Computed values

Formula & Symmetry & System & experiment & Functional & Remark & m$_e$* [m₀] \\
\hline
ZrS$_3$ & Cmcm, #63 & uniaxial [001] strain of +1% & - & LDA & - & 0.72 \\
Ca$_2$OsBiO$_6$ & R-3, #148 & - & - & TASK & - & 0.50 \\
Cu$_2$SO$_3$ & P2$_1$/c, #14 & +0.8% (010) biaxial strain & - & PBEsol & - & 1.71 \\
fcc Ar & Fm-3m & at 2 GPa & Ar (solid, Fm-3m) at ambient pressure: electron mass 0.5 m_e (from Wannier series of Xe impurity, impurity exciton spectra) & MS1 & - & 0.51 \\
CB$_4$Cl$_6$O & R3m, #160 & +1.5% [0001]/[11-20] shear strain & - & r2SCAN+D3(BJ) & doubtful: two programs disagree under rVV10 & 2.29 \\
α-Ga2O3 & R-3c & +2.4% biaxial strain in the (10-10) plane, other dimensions held & Ga2O3 (alpha (corundum, rhombohedral), R-3c): electron mass 0.297 m_e (film, in the basal plane, infrared ellipsometry) & HSE06 & - & 0.24 \\
In$_2$NbVO$_8$ & P2, #3 & - & - & LAK & - & 2.45 \\
TiGeO$_4$ & I-4, #82 & - & - & BEEF-vdW & - & 2.47 \\
MgZnPbTiO$_6$ & R3, #146 & same cell size and shape as MgZnPbMnO$_6$ & - & PBEsol & - & 0.46 \\
CdZn$_5$STe$_3$Se$_2$ & Pm, #6 & same cell size and shape as MgZn$_5$STe$_3$Se$_2$ & - & TASK & - & 0.17 \\
GaAl$_2$P$_3$ & Cc, #9 & +2% strain along the [100] axis, no transverse cell relaxation & - & EV93 & - & 0.41 \\
NaAg2AlCl6 & R3 & +1.6% biaxial strain in the (10-10) plane & - & PBEsol & - & 0.33 \\
SnF$_4$ & C2/c, #15 & pressure: 1 GPa & - & r2SCAN+D3(BJ) & - & 0.51 \\
TeAsBr & C2/m, #12 & - & - & r2SCAN+D3(BJ) & - & 0.25 \\
CuBSSe & Cc, #9 & - & - & mBJ & - & 0.44 \\
C$_7$H$_5$As & Pc, #7 & - & - & LDA & - & 2.25 \\
C$_6$H$_4$BrNO & P2$_1$/c, #14 & - & - & HSE06+D3 & doubtful & 6.17 \\
MgSc2GeO6 & P-6m2 & - & - & PBEsol & - & 0.64 \\
CaMgSn$_2$O$_6$ & Pmn2$_1$, #31 & same cell size and shape as CaMgTi$_2$O$_6$ & - & PBEsol & - & 0.36 \\
KLiZn$_3$O$_4$ & Cm, #8 & +0.5% (001) biaxial strain & - & LDA & doubtful: the differences between the cells may be largely numerical noise or rounding & 0.29 \\
Ba$_2$TlO$_3$F & P4/nmm, #129 & - & - & PBEsol & doubtful: the gap is so narrow that the bands may be inverted & 0.30 \\
quartz-type GeO$_2$ & - & uniaxial [0001] strain of -1% & - & PBEsol & - & 0.40 \\
MgCdZn$_2$S$_4$ & I-42m, #121 & +1.5% (001) biaxial strain & - & HSE06 & - & 0.21 \\
SiO$_2$ & Cc, #9 & +3% [010]/[001] shear strain & SiO2 (amorphous): electron mass 0.5 m_e (film, tunnelling effective mass, thermally grown thin oxide, Fowler-Nordheim tunnelling) & HLE17 & - & 0.60 \\
MgB$_2$GeO$_6$ & R-3, #148 & +3% [1-100]/[0001] shear strain & - & TPSS & doubtful & 1.08 \\
C$_2$H$_6$Hg$_2$O$_6$S$_2$ & C2/c, #15 & - & - & HSE06+D3(BJ) & - & 0.63 \\
ordered MgTe$_{0.2}$Se$_{0.8}$ & Immm, #71 & +1% (100) biaxial strain & - & HSE06 & doubtful & 0.28 \\
LiYPo$_2$ & R-3m, #166 & - & - & LDA (VWN) & - & 0.37 \\
PSiF$_7$ & P-1, #2 & - & - & r2SCAN+rVV10 & doubtful & 2.52 \\
LiScO$_2$ & R-3m, #166 & - & - & r2SCAN+D3(BJ) & - & 0.60 \\
ZrTeFI & R3m, #160 & - & - & LDA & - & 0.92 \\
KLaI$_4$ & P4/mmm, #123 & - & - & PBEsol & - & 1.08 \\